AuInSn in Amm2, -1% uniaxial strain along [001] by GGA-PBEsol -> volume 23.8 Å3/atom
In2NAs in R3m, No. 160 by GGA-PBEsol -> volume 21.8 Å3/atom
Ga7P6As in Imm2, No. 44, uniaxial [100] strain of +1% by GFN1-xTB (tight binding) -> volume 22.8 Å3/atom
ordered Ga1.5Al1.5NP2 in Cm, No. 8, biaxially strained by +1.6% in the (010) plane by LDA -> volume 16.9 Å3/atom
GeSi3O8 in Fmm2, at 6 GPa by GGA-PBEsol -> volume 17.6 Å3/atom
Zn2NCl in P3m1, No. 156, biaxially strained by -1% in the (0001) plane by PBE+D3(BJ) -> volume 16.3 Å3/atom
In2GaN3 in Cmc2_1, No. 36 by PET-OMat-S+D3(BJ) (machine-learned potential) -> volume 14.2 Å3/atom
CsCl-type CoAl by LDA -> volume 11.0 Å3/atom
LuInTa2O8 in P2 by r²SCAN -> volume 12.3 Å3/atom
CoNiC2 in P4/mmm, No. 123 by MACE-MPA-0 (machine-learned potential) -> volume 7.8 Å3/atom
CoNiSi4 in R-3m, No. 166, biaxially strained by +2% in the (0001) plane by GGA-PBEsol -> volume 13.0 Å3/atom
TiTaGeSi3 in C2, at 4.5 GPa by GGA-PBE -> volume 14.5 Å3/atom
10H-ZnS, uniaxial [11-20] strain of -1% by PET-MAD-S 1.6+D3(BJ) (machine-learned potential) -> volume 19.2 Å3/atom [experiment: unstrained ZnS (10-layer polytype, P63mc): volume = 19.76 Å³/atom (diffraction)]
Sn3N4 in I-43d, No. 220 by MACE-MPA-0 (machine-learned potential) -> volume 15.5 Å3/atom
GdCuInO4 in I4mm, No. 107, at a pressure of 4 GPa by GGA-PBEsol -> volume 11.7 Å3/atom
C in Fd-3m, +1% biaxial strain in the (110) plane by AIREBO (force field) -> volume 5.7 Å3/atom [experiment: unstrained C (Fd-3m): volume = 5.67 Å³/atom (313 K, diffraction)]
CdGa2Se4 in Fd-3m, No. 227 by LDA -> volume 23.0 Å3/atom [experiment: CdGa2Se4 (I-4): volume = 25.28 Å³/atom (diffraction)]
Cs2SnBr3I3 in Fmm2, No. 42 by LDA -> volume 36.3 Å3/atom
ordered In0.75Al0.25Sb in Pmm2, No. 25 by PET-OMAD-S+D3(BJ) (machine-learned potential) -> volume 31.9 Å3/atom
Rb2PtCl4 in P4/mmm, No. 123 by GGA-PBE -> volume 32.3 Å3/atom
ordered YIn0.5Ga0.5N2 in R3m, No. 160 by GGA-PBEsol -> volume 12.6 Å3/atom
PtNiAuZn in F-43m by GGA-PBE -> volume 14.5 Å3/atom
C15 CaPt2 in Fd-3m by r²SCAN -> volume 18.7 Å3/atom
InAl4N5 in R-3m, -2.25% biaxial strain in the (0001) plane by AM05 -> volume 8.9 Å3/atom
MgAgAs-type LuNiSb by PBE+U -> volume 20.2 Å3/atom [experiment: volume = 20.04 Å³/atom (diffraction)]
LiBiCl4 in C2/m, No. 12 by PET-MAD-S 1.6+D3(BJ) (machine-learned potential) -> volume 25.5 Å3/atom
Ti7NiSi8 in Pm, No. 6 by MACE-MPA-0 (machine-learned potential) -> volume 14.4 Å3/atom
L12 PdFe3 by r2SCAN+rVV10 -> volume 12.9 Å3/atom [experiment: volume = 13.91 Å³/atom (diffraction)]
Mo in Im-3m by GGA-PBEsol -> volume 15.4 Å3/atom [experiment: volume = 15.57 Å³/atom (diffraction)]
Sr4Bi2O in I4/mmm by GGA-PBEsol -> volume 30.8 Å3/atom
TaTiN2 in P4/mmm, No. 123, biaxially strained by +0.8% in the (001) plane by revPBE -> volume 10.5 Å3/atom
ordered Hf0.5Zr0.5Se2 in P-4m2, No. 115 by r²SCAN -> volume 24.0 Å3/atom